- WInBiSe5 (No. 12): r2SCAN+rVV10 average volume per atom 30.6 Å³/atom
- Hf4S5 (Pmn21): r2SCAN+rVV10 average volume per atom 18.2 Å³/atom
- W6Ge (Pmmm): r2SCAN average volume per atom 15.7 Å³/atom
- CoNiO3 (No. 146): r2SCAN+U average volume per atom 8.8 Å³/atom
- NbCa3O5 (No. 4): r2SCAN average volume per atom 13.0 Å³/atom
- TiCu2Te2 (No. 164): HSE06+D3 average volume per atom 20.3 Å³/atom
- FePtSi2 (Pmc21): r2SCAN average volume per atom 13.3 Å³/atom
- MnPd8 (C2/m): r2SCAN average volume per atom 14.9 Å³/atom
- Cd3HgTl2Te5 (No. 8): r2SCAN+rVV10 average volume per atom 34.1 Å³/atom
- La8Fe4Ti4SiAs3N12 (Pm): r2SCAN average volume per atom 16.0 Å³/atom
- wurtzite cadmium(II) telluride (No. 186): r2SCAN average volume per atom 35.3 Å³/atom [experimental value: CdTe (F-43m): volume 34.01 Å³/atom (diffraction)]
- ordered Cs0.25K0.5Li0.25Ge (No. 62): HSEsol average volume per atom 30.6 Å³/atom
- TaZrN3 (No. 20): r2SCAN average volume per atom 11.2 Å³/atom
- FeReSi (No. 40): r2SCAN average volume per atom 11.9 Å³/atom
- WVSi2 (No. 71): r2SCAN average volume per atom 13.6 Å³/atom
- BaNdCuO5B (No. 100): r2SCAN average volume per atom 12.7 Å³/atom